Calculated properties

PET-OMAD-S+D3(BJ) (machine-learned potential) run on aluminium nitride finished: average volume per atom = 10.3 A^3/atom [experimental value: volume 10.43 Å³/atom (diffraction)]
DFT (r2SCAN) run on CuSbS2 (Pnma) finished: average volume per atom = 21.0 A^3/atom [experimental value: volume 20.70 Å³/atom (diffraction)]
MACE-MPA-0 (machine-learned potential) run on MgZnO2 (P3m1) finished: average volume per atom = 12.3 A^3/atom
MACE-MPA-0 (machine-learned potential) run on high-temperature tetragonal niobyl phosphate finished: average volume per atom = 12.8 A^3/atom [experimental value: NbPO5 (P4/n): volume 11.97 Å³/atom (diffraction)]
DFT-PBE run on MgSiSb2 (Pna2_1) finished: average volume per atom = 31.1 A^3/atom
DFT-PBEsol run on Zn6SeTe5 (C2) finished: average volume per atom = 27.0 A^3/atom
Stillinger-Weber (force field) run on Cd3ZnSe4 (Cm) finished: average volume per atom = 26.4 A^3/atom
PET-OMat-S (machine-learned potential) run on OsCrSb3As (Pm) finished: average volume per atom = 21.2 A^3/atom
GFN1-xTB (tight binding) run on intermetallic W14TaMo (I-42m) finished: average volume per atom = 17.5 A^3/atom
DFT-PBEsol run on In3AlPSb3 (Amm2) finished: average volume per atom = 30.9 A^3/atom
PET-OMAD-S (machine-learned potential) run on tantalum molybdenum nitride (TaMoN2) (P3m1) finished: average volume per atom = 12.2 A^3/atom
DFT-PBEsol run on indium monoantimonide finished: average volume per atom = 34.7 A^3/atom [experimental value: volume 34.12 Å³/atom (diffraction)]
PET-MAD-S 1.6+D3(BJ) (machine-learned potential) run on BaSrF2Cl2 (Imma) finished: average volume per atom = 21.4 A^3/atom
DFT-PBE run on zinc cadmium sulfide (Zn5CdS6) (P31m) finished: average volume per atom = 21.1 A^3/atom
PET-OMat-S (machine-learned potential) run on potassium sodium chloride (KNa2Cl3) (Immm) finished: average volume per atom = 26.4 A^3/atom
PBE+D3(BJ) run on CdI2-type hafnium(IV) selenide finished: average volume per atom = 24.2 A^3/atom